First-principles data

PET-OMat-S (machine-learned potential) run on ordered Ge0.5Si0.5O2 (No. 65), +2% uniaxial strain along [001] finished: volume = 8.9 A^3/atom
PBE+U run on Ba2MnAs2O9 (No. 11) finished: volume = 15.6 A^3/atom
r²SCAN run on InSnTe2 (No. 123), -0.5% biaxial strain in the (001) plane finished: volume = 31.2 A^3/atom
LDA run on Mn4Zn3Pd (No. 229) finished: volume = 12.7 A^3/atom
PBEsol run on Cs2LiBiBr6 (No. 225), +0.5% uniaxial strain along [111] finished: volume = 33.8 A^3/atom
WC run on ordered PbZr0.5Ti0.5O3 (No. 160) finished: volume = 13.3 A^3/atom
r²SCAN run on MoRu3 (No. 156), +2% uniaxial strain along [0001] finished: volume = 14.2 A^3/atom
MACE-MPA-0 (machine-learned potential) run on Hf2N (No. 136), at 16 GPa finished: volume = 14.6 A^3/atom
PET-OMAD-S (machine-learned potential) run on Hf2TiC3 (Immm) finished: volume = 11.5 A^3/atom
PBE run on HfTi2NbSi4 (No. 47) finished: volume = 15.8 A^3/atom
LDA run on cuprite-type Ag2O (Pn-3m) finished: volume = 16.7 A^3/atom [experiment: volume 17.98 Å³/atom (diffraction)]
LDA run on LiPdAl2 (No. 225) finished: volume = 13.5 A^3/atom [experiment: volume 13.81 Å³/atom (diffraction)]